Calculated properties

HSE run on monoclinic Ga2Al6As5Sb3 (Cm), point defect V_{Ga}[0] (next to 2 As and 2 Sb), 32 atoms/cell (remark: doubtful) finished: calculated largest eigenvalue gap in the neighborhood of the Fermi level = 0.522 eV
r2SCAN+D3(BJ) run on Sn4TeS7, neutral Sn vacancy (next to 6 S) in a sheet, 36-atom cell finished: calculated largest eigenvalue gap in the neighborhood of the Fermi level = 1.033 eV, calculated energy gap between occupied and unoccupied states = 1.033 eV
r2SCAN+rVV10 run on tetragonal SrBe2P2 (I4/mmm) finished: calculated largest eigenvalue gap in the neighborhood of the Fermi level = 0.984 eV, calculated energy gap between occupied and unoccupied states = 0.984 eV
HSE run on γ-Ni2SiO4, point defect C_{Si}, 1-in-4 replacement finished: calculated largest eigenvalue gap in the neighborhood of the Fermi level = 4.273 eV, calculated energy gap between occupied and unoccupied states = 4.273 eV, net spin magnetic moment per cell = 16 μ_B, maximum local spin moment = 1.705 μ_B
RS-DDH run on tetragonal K2TeBr4I2 (I4/m) finished: calculated largest eigenvalue gap in the neighborhood of the Fermi level = 2.950 eV, calculated energy gap between occupied and unoccupied states = 2.950 eV
HSE run on hexagonal LaSF (P63/mmc), point defect S_{i}[0], 24 atoms/cell finished: calculated largest eigenvalue gap in the neighborhood of the Fermi level = 2.640 eV, calculated energy gap between occupied and unoccupied states = 2.640 eV; vs experiment: undoped LaSF (tetragonal, PbFCl type, P4/nmm): optical gap = 3.0 eV (diffuse reflectance)
TASK run on WMoS2Se2 (P-6m2) finished: calculated largest eigenvalue gap in the neighborhood of the Fermi level = 0.307 eV, calculated energy gap between occupied and unoccupied states = 0.307 eV; vs experiment: WMoS2Se2 (alloy, P63/mmc): optical gap = 1.74 eV (nanostructure, UV-Vis absorbance)
GGA-PBEsol run on tetragonal GeSiO4 (P-421m), point defect O_{i}[0], 24 atoms/cell finished: calculated largest eigenvalue gap in the neighborhood of the Fermi level = 2.889 eV, calculated energy gap between occupied and unoccupied states = 2.889 eV
HSE run on orthorhombic BeSiN2 (Pna21), Te substituting for Be, 1 in 8 finished: calculated largest eigenvalue gap in the neighborhood of the Fermi level = 2.131 eV, calculated energy gap between occupied and unoccupied states = 2.131 eV
DD-r2SCANH run on monoclinic Al4N3P (Pm), point defect Sb_{P}, 1-in-4 replacement (remark: doubtful) finished: calculated largest eigenvalue gap in the neighborhood of the Fermi level = 1.143 eV
HSE06+D3 run on monoclinic P2S5 (C2/c), point defect Se_{S} (site 2 of 3), 1-in-40 replacement finished: calculated largest eigenvalue gap in the neighborhood of the Fermi level = 2.653 eV, calculated energy gap between occupied and unoccupied states = 2.653 eV
HSE run on trigonal CdZn7Te8 (P3m1) finished: calculated largest eigenvalue gap in the neighborhood of the Fermi level = 1.879 eV, calculated energy gap between occupied and unoccupied states = 1.879 eV
HSE run on triclinic NaAuPbSe2 (P-1) finished: calculated largest eigenvalue gap in the neighborhood of the Fermi level = 1.426 eV, calculated energy gap between occupied and unoccupied states = 1.426 eV
GGA-PBEsol run on Ba2Bi2O2Te3 (C2/m) finished: calculated largest eigenvalue gap in the neighborhood of the Fermi level = 1.198 eV, calculated energy gap between occupied and unoccupied states = 1.198 eV
SCAN+rVV10 run on Ga6AlP4As3 (Imm2) finished: calculated largest eigenvalue gap in the neighborhood of the Fermi level = 1.567 eV, calculated energy gap between occupied and unoccupied states = 1.567 eV
HSE03 run on monoclinic WMo3Se5Te3 (Pm), point defect V_{Se}[0] (site 3 of 5), 24 atoms/cell finished: calculated largest eigenvalue gap in the neighborhood of the Fermi level = 0.416 eV, calculated energy gap between occupied and unoccupied states = 0.416 eV
HSE12 run on monoclinic Ag2CdSiS2Se2 (C2) finished: calculated largest eigenvalue gap in the neighborhood of the Fermi level = 2.062 eV, calculated energy gap between occupied and unoccupied states = 2.062 eV
PBEsol0 run on trigonal Sr2OsO6 (P-3), point defect Sc_{Sr}, 1-in-6 replacement finished: calculated largest eigenvalue gap in the neighborhood of the Fermi level = 1.537 eV, calculated energy gap between occupied and unoccupied states = 0.537 eV, net spin magnetic moment per cell = 1 μ_B, maximum local spin moment = 0.264 μ_B
HSE run on YInAlN3 (P21) finished: calculated largest eigenvalue gap in the neighborhood of the Fermi level = 3.192 eV, calculated energy gap between occupied and unoccupied states = 3.192 eV
DFT-LDA run on YSc5Ga2N8 (Cm) finished: calculated largest eigenvalue gap in the neighborhood of the Fermi level = 0.480 eV, calculated energy gap between occupied and unoccupied states = 0.480 eV
GGA-PBEsol run on ferroelectric LiNbO3 (R3c), point defect Ge_{Nb}, 1-in-8 replacement finished: calculated largest eigenvalue gap in the neighborhood of the Fermi level = 3.236 eV, calculated energy gap between occupied and unoccupied states = 0.000 eV; vs experiment: undoped LiNbO3 (trigonal, R3c): band gap = 4.0 eV
r²SCAN run on rhombohedral ZnIn2MnO6 (R3) finished: calculated largest eigenvalue gap in the neighborhood of the Fermi level = 2.340 eV, calculated energy gap between occupied and unoccupied states = 2.340 eV
vdW-DF2 run on monoclinic ScInZnSe3 (P21/m), point defect V_{Zn}[0], 24 atoms/cell finished: calculated largest eigenvalue gap in the neighborhood of the Fermi level = 0.951 eV, calculated energy gap between occupied and unoccupied states = 0.000 eV
r2SCAN50+SOC run on monoclinic In7P4As2Sb (Cm), point defect N_{P} (site 3 of 4), 1-in-12 replacement finished: calculated largest eigenvalue gap in the neighborhood of the Fermi level = 1.394 eV, calculated energy gap between occupied and unoccupied states = 1.394 eV
Hartree-Fock run on rhombohedral BaOsF6 (R-3m), point defect K_{Ba}, 1-in-4 replacement (remark: doubtful) finished: calculated largest eigenvalue gap in the neighborhood of the Fermi level = 4.812 eV
HSE run on monoclinic MgV2O6 (C2/m), point defect Zn_{V}, 1-in-6 replacement (remark: doubtful) finished: calculated largest eigenvalue gap in the neighborhood of the Fermi level = 2.183 eV
DD-r2SCANH run on monoclinic ZrGeO4 (C2/c), point defect Be_{Ge}, 1-in-4 replacement finished: calculated largest eigenvalue gap in the neighborhood of the Fermi level = 3.144 eV, calculated energy gap between occupied and unoccupied states = 2.516 eV, net spin magnetic moment per cell = 2 μ_B, maximum local spin moment = 0.714 μ_B
Hartree-Fock run on tetragonal Hg3Zn4S7 (I-4m2), point defect V_{S}[0] (site 3 of 4), 28 atoms/cell finished: calculated largest eigenvalue gap in the neighborhood of the Fermi level = 7.777 eV, calculated energy gap between occupied and unoccupied states = 7.777 eV
HSE run on rhombohedral Cd3ZnSe3Te (R3m) finished: calculated largest eigenvalue gap in the neighborhood of the Fermi level = 1.483 eV, calculated energy gap between occupied and unoccupied states = 1.483 eV
HSE run on tetragonal BeHgS2 (P-4m2) finished: calculated largest eigenvalue gap in the neighborhood of the Fermi level = 2.085 eV, calculated energy gap between occupied and unoccupied states = 2.085 eV
r²SCAN run on orthorhombic Zr3Ni4Bi2Sb2 (Fmm2) finished: calculated largest eigenvalue gap in the neighborhood of the Fermi level = 0.585 eV, calculated energy gap between occupied and unoccupied states = 0.585 eV
HSE run on orthorhombic BaSi2 (Pnma), F substituting for Si (site 2 of 3), 1 in 16 finished: calculated largest eigenvalue gap in the neighborhood of the Fermi level = 0.582 eV, calculated energy gap between occupied and unoccupied states = 0.582 eV, net spin magnetic moment per cell = 1 μ_B, maximum local spin moment = 0.177 μ_B; vs experiment: undoped BaSi2 (orthorhombic BaSi2 type, Pnma): band gap = 1.3 eV (300 K, indirect)